monoclinic Sn$_2$PbGeSe$_2$Te$_2$ [#6] ((001)-plane biaxial strain: -1.6%) was studied in LDA, where its atomic volume equals 26.6 Å³/atom.
Within PBEsol, tetragonal K$_2$Ca$_2$BiAs [#99] ((001)-plane biaxial strain: -0.75%) is found to have a calculated smallest valence-to-conduction band gap at the same k-point of 1.070 eV.
Within PET-OMat-S (machine-learned potential), rhombohedral Ca$_2$NiPt$_3$ [#166] is found to have a bulk modulus of 120 GPa.
SnSi3 [Cm] (+1.5% biaxial strain in the (001) plane) was studied in PBEsol (remark: without LO-TO splitting), where its highest phonon wavenumber at q = 0 (without LO–TO splitting) equals 470 cm⁻¹.
monoclinic GaIn$_4$As$_5$ [#8] was studied in PBEsol (remark: without LO-TO splitting), where its highest phonon wavenumber at q = 0 (without LO–TO splitting) equals 243 cm⁻¹. As measured, In0.8Ga0.2As (alloy, F-43m) has a highest zone-centre phonon of 250 cm⁻¹ (far-infrared reflectivity).
Within HSE06, hexagonal Pt$_3$Ni$_3$Ge$_2$Si [#189] is found to have a calculated band-gap energy of 0.00 eV.
Sr3SbBr3 [Pm-3m] was studied in HSE06, where its calculated smallest valence-to-conduction band gap at the same k-point equals 2.276 eV and its hole effective mass (harmonic mean over directions) equals 0.359 m₀.
Within PBEsol, orthorhombic SrCaHgF$_6$ [#44] is found to have an ε(0) of 9.3.
Within r2SCAN, Y2Si [I4/mcm] is found to have a density of states N(E) averaged over approximately E$_F$ ± 0.2 eV of 1.414 states/eV per atom, an intraband plasma frequency ω$_p$ (isotropic average) of 3.372 eV, an in-plane Drude plasma frequency of 3.204 eV, a c-axis unscreened plasma energy of 3.684 eV, a direction-averaged ρλ of 15.25 10⁻¹⁶ Ω m² and a (ρλ)_ab of 15.65 10⁻¹⁶ Ω m².
tetragonal DyIrSi$_3$ [#107] (+2% axial strain in the [100] direction) was studied in PBEsol, where its atomic volume equals 16.9 Å³/atom.
Hf2ZrSSe5 [Cm] was studied in rVV10, where its bulk modulus equals 36 GPa.
Within MS0, trigonal ZnLaNi$_2$As$_2$ [#164] is found to have a density of states N(E) averaged over approximately E$_F$ ± 0.2 eV of 0.545 states/eV per atom.